crystal & space group & system & functional & remark & result & observed \\
\hline
trigonal MgCdZnO3 & P3m1 & Cu_Zn, 1/4 substitution & PBE+U+D3(BJ) & - & calculated largest spacing between adjacent energy levels near the Fermi level 0.965 eV; calculated E_gap (HOMO-LUMO) 0.965 eV & - \\
α-VSO5 & - & Vac_O^0 (1-fold site), 28 atoms per supercell & r2SCAN & - & calculated largest spacing between adjacent energy levels near the Fermi level 1.517 eV; calculated E_gap (HOMO-LUMO) 0.748 eV & - \\
monoclinic InAl2N3 & Cm & - & HSE06 & - & calculated largest spacing between adjacent energy levels near the Fermi level 3.279 eV; calculated E_gap (HOMO-LUMO) 3.279 eV & - \\
LaCuOS & P4/nmm & under +1% of biaxial strain in the (001) plane & PBE & - & calculated largest spacing between adjacent energy levels near the Fermi level 1.608 eV; calculated E_gap (HOMO-LUMO) 1.608 eV & unstrained LaCuOS (P4/nmm): band gap 3.1 eV (298 K) \\
Sn2S3Se & Imm2 & - & HSE06@PBE & - & calculated largest spacing between adjacent energy levels near the Fermi level 1.413 eV; calculated E_gap (HOMO-LUMO) 1.413 eV & - \\
rhombohedral ordered In0.5Ga0.5AlSe3 & R3 & V_Se^0 (site 1 of 2), 30 atoms per supercell & PBE0 & - & calculated largest spacing between adjacent energy levels near the Fermi level 1.980 eV; calculated E_gap (HOMO-LUMO) 1.980 eV & - \\
cubic ordered Mg0.75Cd0.25Te & P-43m & Cd_Mg^0, 32 atoms per supercell & HSE06@PBE & - & calculated largest spacing between adjacent energy levels near the Fermi level 2.450 eV; calculated E_gap (HOMO-LUMO) 2.450 eV & Mg0.75Cd0.25Te (alloy, F-43m): band gap 2.8 eV (film) \\
GeSi3O8 & Cmmm & - & vdW-DF2 & - & calculated largest spacing between adjacent energy levels near the Fermi level 3.328 eV; calculated E_gap (HOMO-LUMO) 3.328 eV & - \\
Ga2AlAs3 & Cm & - & HSE06 & - & calculated largest spacing between adjacent energy levels near the Fermi level 1.596 eV; calculated E_gap (HOMO-LUMO) 1.596 eV & - \\
rhombohedral InGa2N3 & R3 & O_N (site 3 of 4), x_O = 8.33% & r2SCAN & - & calculated largest spacing between adjacent energy levels near the Fermi level 0.653 eV; calculated E_gap (HOMO-LUMO) 0.000 eV & - \\
tetragonal Al6GaBP8 & I-4m2 & B_P^0 (next to 3 Al and 1 Ga), 32 atoms per supercell & PBEsol & - & calculated largest spacing between adjacent energy levels near the Fermi level 0.779 eV; calculated E_gap (HOMO-LUMO) 0.000 eV & - \\
monoclinic CdBiS2Br & C2/m & V_Bi^0, 30 atoms per supercell & LDA & - & calculated largest spacing between adjacent energy levels near the Fermi level 1.354 eV; calculated E_gap (HOMO-LUMO) 0.000 eV & - \\
orthorhombic HfO2 & Pca21 & V_Hf^0, 24 atoms per supercell & PBE & doubtful: the moment doesn't fit the electron count, so bands are partly filled on this k-mesh & calculated largest spacing between adjacent energy levels near the Fermi level 4.049 eV; calculated E_gap (HOMO-LUMO) 0.000 eV & undoped HfO2 (phase not stated): band gap 6.0 eV \\
4H-ZnS & P63mc & neutral S vacancy (site 1 of 2), 32-atom cell & HSE06@PBE & - & calculated largest spacing between adjacent energy levels near the Fermi level 2.394 eV; calculated E_gap (HOMO-LUMO) 2.394 eV & undoped ZnS (4H, P63mc): band gap 3.85 eV \\
tetragonal ordered In0.2Ga0.8N & I-4 & P_N (next to 4 Ga), 1/15 substitution & r2SCAN & - & calculated largest spacing between adjacent energy levels near the Fermi level 1.228 eV; calculated E_gap (HOMO-LUMO) 1.228 eV & In0.2Ga0.8N (alloy, P63mc): band gap 2.66 eV (film, 45 nm, band-edge photoluminescence peak) \\
monoclinic Al7P6As & Cm & V_P^0 (site 4 of 6), 42 atoms per supercell & WC & - & calculated largest spacing between adjacent energy levels near the Fermi level 1.075 eV; calculated E_gap (HOMO-LUMO) 0.000 eV & - \\
monoclinic ordered Mg0.4Cd0.4Zn0.2Te & Cm & V_Cd^0 (site 1 of 2), 30 atoms per supercell & HSE03 & - & calculated largest spacing between adjacent energy levels near the Fermi level 1.653 eV; total spin magnetic moment of the cell 2 μ_B; maximum site-projected spin moment 0.323 μ_B & - \\
rhombohedral ZnSiN2 & R3m & H_i^0, 28 atoms per supercell & vdW-DF-C09 & - & calculated largest spacing between adjacent energy levels near the Fermi level 0.972 eV; calculated E_gap (HOMO-LUMO) 0.000 eV & - \\
trigonal ordered CdSe0.25Te0.75 & P3m1 & - & PBE0@PBE & - & calculated largest spacing between adjacent energy levels near the Fermi level 1.806 eV; calculated E_gap (HOMO-LUMO) 1.806 eV & - \\
trigonal In2Ga3AlN6 & P3m1 & Pb_In (site 2 of 2), 1/8 substitution & HSEsol & - & calculated largest spacing between adjacent energy levels near the Fermi level 0.751 eV; calculated E_gap (HOMO-LUMO) 0.000 eV & - \\
orthorhombic MgSn3O4 & Pmm2 & - & HSE06@PBE & - & calculated largest spacing between adjacent energy levels near the Fermi level 0.855 eV; calculated E_gap (HOMO-LUMO) 0.855 eV & - \\
monoclinic GeS2 & C2/m & - & rev-vdW-DF2 & - & calculated largest spacing between adjacent energy levels near the Fermi level 1.835 eV; calculated E_gap (HOMO-LUMO) 1.835 eV & GeS2 (amorphous): optical gap 3.07 eV \\
GeS & - & neutral S vacancy in a sheet, 32-atom cell & SCAN & - & calculated largest spacing between adjacent energy levels near the Fermi level 1.140 eV; calculated E_gap (HOMO-LUMO) 1.140 eV & - \\
monoclinic ordered In0.4Ga0.2Al0.4P & Cm & S_P (site 3 of 5), 1/15 substitution & LAK & - & calculated largest spacing between adjacent energy levels near the Fermi level 1.502 eV; calculated E_gap (HOMO-LUMO) 0.000 eV & - \\